First-principles data

Formula & Symmetry & Case & Functional & Remark & Result & measured \\
\hline
GeGa2S4 & I-4m2 & - & r2SCAN meta-GGA & - & crystallographic density D$_x$ 4.295 g/cm³; ⟨d$_{NN}$⟩ 2.380 Å; lattice parameter along the a axis 5.178 Å; lattice constant c 9.813 Å; ⟨d$_{NN}$⟩ (Ga site, 6-fold coordination) 2.512 Å & - \\
Y2AuMg & Fm-3m & -2% biaxial strain in the (111) plane & HSE06 hybrid DFT & - & density of states within about 0.2 eV of the Fermi energy 0.550 states/eV per atom; average Fermi velocity 5.502 10⁵ m/s & - \\
SiBr4 & I-43m & - & r²SCAN+D3(BJ) & doubtful: two programs disagree under rev-vdW-DF2 & cell volume per atom 38.9 A^3/atom & SiBr4 (P21/c): volume 33.91 Å³/atom (147 K, diffraction) \\
La$_2$SbSe & Imma, #74 & - & GGA-PBEsol & - & density of states within about 0.4 eV of the Fermi energy 0.435 states/eV per atom; relative energy vs. P4/mmm ordering -8.823 meV atom⁻¹ & - \\
ScTaRu & Pmmm & - & PET-OMat-S (machine-learned potential) & - & bulk modulus B$_0$ 153 GPa & - \\
Zn$_2$Ge$_2$PAs$_3$ & P1, #1 & +2% uniaxial strain along [100] & r2SCAN meta-GGA & - & strain-induced change in total energy 3.033 meV atom⁻¹; uniaxial tensile stress (negative in compression) 2.239 GPa & - \\
BeCdHgS$_3$ & Cm, #8 & - & r2SCAN meta-GGA & - & orientationally averaged effective hole mass (harmonic average) 0.408 m_e; Voigt–Reuss–Hill shear modulus 25.24 GPa; polycrystalline Young's modulus (Hill) 67.45 GPa; ν (Hill average) 0.336; polycrystalline longitudinal sound velocity 4.341 km/s & - \\
AuAg8 & I4/mmm & +1.5% biaxial strain in the (001) plane, other dimensions held & r2SCAN meta-GGA & - & ⟨d$_{NN}$⟩ 2.923 Å; shortest Ag–neighbor distance in the first coordination shell 2.922 Å; maximum first-shell bond length around silver 2.957 Å & - \\
Ba$_2$SrV$_2$O$_8$ & R$\bar{3}$m, #166 & - & r2SCAN meta-GGA & - & calculated band gap 4.13 eV & - \\
CaV$_2$In$_4$ & I4/mmm, #139 & - & r²SCAN+rVV10 & not the ground state & E$_{form}$ -0.15 eV per atom & - \\
MnGeI$_4$ & C2/m, #12 & - & DFT-LDA & - & bulk modulus B$_0$ 21 GPa & - \\
VFe & Imma, #74 & - & BLYP & - & density of states within about 0.2 eV of the Fermi energy 1.044 states/eV per atom; average Fermi velocity 2.790 10⁵ m/s; spin polarization around the Fermi energy 33.07 %; largest on-site spin moment 1.654 Bohr magnetons & VFe (Pm-3m): ordered moment 0.9 μB (for Fe, ordered alloy, sublattice average, slight atomic disorder, neutron diffraction) \\
NbSI2 & C2 & - & TASK & doubtful & orientationally averaged effective hole mass (harmonic average) 3.306 m_e & - \\
Fe3In & P63/mmc & spins parallel & PBEsol+SOC & - & total magnetic moment per atom 1.66 μB per atom & - \\
In$_2$TeSe & P$\bar{6}$m2, #187 & - & BLYP+D3(BJ) & - & E$_{form}$ -0.41 eV per atom & - \\
bcc Hf & - & - & GGA-PBEsol & - & cell volume per atom 21.4 A^3/atom & Hf (P63/mmc): volume 22.35 Å³/atom (diffraction) \\